DFT results

compound  space group  system  theory  remark  result  experimental value
SrLaPSe  R3m, rhombohedral  -0.8% biaxial strain parallel to (0001)  MS2  -  strain energy Es 1.324 meV per atom; average in-plane normal stress (+ tensile, − compressive) -0.881 GPa  -
PbSe2 (lead diselenide)  Pnnm, orthorhombic  -  HSE06  -  computed bandgap energy 0.96 eV  -
Ca3At4I2  P-1  -  rVV10  -  hole conductivity effective mass (directional harmonic mean) 0.501 mₑ; Hill-averaged shear modulus GH 8.05 GPa; E_Hill 20.69 GPa; highest zone-center phonon frequency of the computed cell 195.0 1/cm; energy of mixing ΔE_mix (reference states: CaAt2 and CaI2, both in space group P-3m1) 1.270 meV per atom; Poisson's ratio (Hill) 0.286  -
Cu10SnGe  C2/m, monoclinic  external pressure of 3 GPa  PET-OMat-S (machine-learned potential)  without LO-TO splitting  highest Γ-point phonon frequency 241 1/cm  -
Mn5SbAs4  Immm, orthorhombic  -  PBEsol  -  average DOS within approximately ±0.2 eV of the Fermi level 0.656 states/eV per atom; spin polarization around the Fermi energy -10.04 %; maximum spin magnetic moment on a single atom 3.490 μ_B  -
Na2Tl3Br5  C2/m, monoclinic  -  PBEsol  -  hole conductivity effective mass (directional harmonic mean) 0.979 mₑ; Hill-averaged shear modulus GH 8.30 GPa; E_Hill 21.73 GPa; Poisson's ratio (Hill) 0.310; longitudinal sound velocity vl (polycrystalline) 2.322 km/s  -
low-pressure magnesium boronitride  -  -1.5% strain applied along the [1-100] axis  r2SCAN  -  atomic volume 12.3 A^3/atom  unstrained Mg3BN3 (P63/mmc): volume = 12.46 Å³/atom (diffraction)
Cd4S2SeTe  I-4, tetragonal  -  PET-MAD-S 1.6 (machine-learned potential)  without LO-TO splitting  highest Γ-point phonon frequency 268 1/cm  -
Na2CdSnSTe3  Cm, monoclinic  -  PBEsol  -  Hill-averaged shear modulus GH 4.97 GPa; E_Hill 13.80 GPa; Poisson's ratio (Hill) 0.389; longitudinal sound velocity vl (polycrystalline) 2.466 km/s; transverse sound velocity vt of the polycrystalline aggregate 1.051 km/s; θD from elastic constants 111.5 K  -
CaSnTe2  P4/mmm, tetragonal  -3% biaxial strain parallel to (001)  LDA  -  computed bandgap energy 0.00 eV  -
3R-niobium(IV) sulfide  -  shear strain of +3% between the [11-20] and [0001] directions  LDA  -  average DOS within approximately ±0.2 eV of the Fermi level 0.940 states/eV per atom; average band velocity magnitude at EF 2.297 10⁵ m/s  -
VZnBr4  C2/m, monoclinic  -  HSE06+D3(BJ)  not the ground state  bulk elastic modulus 28 GPa  -
VS2 (vanadium(IV) sulfide)  R3m, rhombohedral  -2.4% strain applied along the [1-100] axis  HSE06+D3(BJ)  -  lowest ω_opt(Γ) (< 0 if imaginary) 240.5 1/cm  -
epsilon-tantalum(III) nitride  P-62m, hexagonal  -  PBEsol  -  average DOS within approximately ±0.2 eV of the Fermi level 0.098 states/eV per atom; ħω_p (directional average) 3.266 eV; ab-plane unscreened plasma frequency 3.262 eV; ħω_p,c 3.273 eV; (ρλ)_avg over directions 34.37 10⁻¹⁶ Ω m²; resistivity–mean free path product in the basal plane 33.38 10⁻¹⁶ Ω m²  -
Li2TeSeO6F2  Cm, monoclinic  -  r2SCAN+D4  -  mean high-frequency relative permittivity 2.506; directionally averaged long-wavelength refractive index 1.583  -
Al3P2As  I-4m2, tetragonal  +1% biaxial strain parallel to (001)  Hartree-Fock  -  atomic volume 22.0 A^3/atom  -
SrLaAsS  R3m  -  HSE06  -  computed minimum direct energy gap 1.610 eV  -
Sr2Mn2OTe2F2  I4/mmm  -1.5% uniaxial strain along [110]  EV93  -  maximum spin magnetic moment on a single atom 4.220 μ_B  -
K2TeS3 (potassium trithiotellurite)  Cc, monoclinic  -  mBEEF  -  computed minimum direct energy gap 2.788 eV  -
InAl2PAs2  I-4m2, tetragonal  -  r2SCAN  -  atomic volume 23.7 A^3/atom  -
L12 TiNi3  Pm-3m  -  AM05  -  atomic volume 11.2 A^3/atom  TiNi3 (P63/mmc): volume = 11.67 Å³/atom (diffraction)
Pb3HgSTe3  R3m, rhombohedral  -  HSE06  -  E_f -0.36 eV/atom  -
SnGe4Si  Imm2, orthorhombic  -  MACE-MPA-0 (machine-learned potential)  -  atomic volume 24.5 A^3/atom  -
In2Ge2ScGaTe6  C2, monoclinic  -  r2SCAN  -  atomic volume 28.8 A^3/atom  -
Sr2MnSnO6  I4/m  -  PBEsol  without LO-TO splitting  highest Γ-point phonon frequency 757 1/cm  -
Ga3Al2PAs4  R3m  -2.4% uniaxial strain along [11-20]  HSE06  -  mean lateral strain ε_lat 0.542 %  -
SnGe5  Imm2, orthorhombic  -  HSE06  -  atomic volume 24.8 A^3/atom  -
MgZn5Se6  P3m1  -  r2SCAN+D3(BJ)  -  computed bandgap energy 2.01 eV  -
half-Heusler NbIrGe  -  -  AM05+SOC  -  computed minimum direct energy gap 1.040 eV  -
In2Al2PSb3  R3m, rhombohedral  -3% (0001) biaxial strain, out-of-plane dimension fixed  r2SCAN  -  average DOS within approximately ±0.2 eV of the Fermi level 0.031 states/eV per atom; strain energy Es 22.35 meV per atom; average in-plane normal stress (+ tensile, − compressive) -4.277 GPa  -
TiIrGe  P-6m2, hexagonal  +1.5% strain applied along the [0001] axis  PBEsol  -  lowest ω_opt(Γ) (< 0 if imaginary) 105.9 1/cm  -
TiMnCoSn  F-43m, cubic  -  r2SCAN+rVV10  -  atomic volume 13.5 A^3/atom  -